MACE-MPA-0+D3(BJ) (machine-learned potential) run on wurtzite InSb (P63mc), +0.8% biaxial strain in the (0001) plane finished: atomic volume = 35 Å3/atom [expt.: unstrained InSb (F-43m): volume 33.98 Å³/atom (diffraction)]
DFT-PBE run on Ca6Au14NiGe7 (Pm) finished: atomic volume = 20 Å3/atom
PET-OMAD-S (machine-learned potential) run on ZnS (P63/mmc) finished: atomic volume = 16 Å3/atom [expt.: ZnS (4-layer polytype, P63mc): volume 19.81 Å³/atom (diffraction)]
PET-OMat-S (machine-learned potential) run on Ti2CAl (R-3m, #166), pressure: 2 GPa finished: atomic volume = 14 Å3/atom
GFN1-xTB (tight binding) run on GaAlP2 (P3m1), at 1 GPa finished: atomic volume = 22 Å3/atom
PBE+D3(BJ) run on ordered Mg0.25Hg0.25Zn0.5Te (P-4m2, #115) finished: atomic volume = 31 Å3/atom
DFT-PBE run on HgMnPb2O4 (P4/mmm, #123) finished: atomic volume = 18 Å3/atom
DFT-PBEsol run on MnCoNi6 (R-3m), at 16 GPa finished: atomic volume = 10 Å3/atom
SevenNet-l3i5 (machine-learned potential) run on silicon(IV) oxide (I4/mmm, #139) finished: atomic volume = 18 Å3/atom [expt.: SiO2 (P3121): volume 12.58 Å³/atom (diffraction)]
rVV10 run on ZrTaTe4 (P2/m, #10) finished: atomic volume = 30 Å3/atom
DFT-PBE run on Mg4As2S (P3m1, #156), ordering with P3m1 symmetry, 25% of pairs unlike finished: atomic volume = 27 Å3/atom
optB88-vdW run on Cd2SrAs2 (P-3m1, #164), +1% [1-100] uniaxial strain finished: atomic volume = 26 Å3/atom